DFT results

| crystal | space group | system | method | remark | result | experiment |
|---|---|---|---|---|---|---|
| tantalum titanium oxide (TaTiO₄) | No. 65 | (100)-plane biaxial strain: +1.5%, cell clamped out of plane | WC | - | net magnetic moment μ 0.1 μ_B/atom | - |
| AlTaO4 | P2/c | - | HSE06@PBE | - | theoretical band gap 5.4 eV | - |
| Ga3AlAs4 | Pmm2 | +3% uniaxial strain along [100], other dimensions held | GGA-PBEsol | - | energy difference ΔE with respect to the unstrained lattice 7.917 meV/atom; stress along the uniaxial loading direction (positive for tension) 3.731 GPa | - |
| beta-tridymite SiO₂ | - | (11-20)-plane biaxial strain: -3%, cell clamped out of plane | PBE+D3(BJ) | doubtful | directionally averaged hole effective mass (harmonic mean) 1.436 mₑ | - |
| ScBP₂ | No. 38 | - | r²SCAN | - | theoretical band gap 0.0 eV | - |
| quartz-type GeO₂ | - | - | HSE06@PBE | - | theoretical direct band gap 5.144 eV | band gap 6.6 eV (hexagonal, quartz type) |
| CaCu5-type LaNi5 | P6/mmm | - | r²SCAN | - | V/N 14 Å³ per atom | volume 14.46 Å³/atom (diffraction) |
| SnSiNSb | P3m1 | - | DFT-LDA | - | V/N 24 Å³ per atom | - |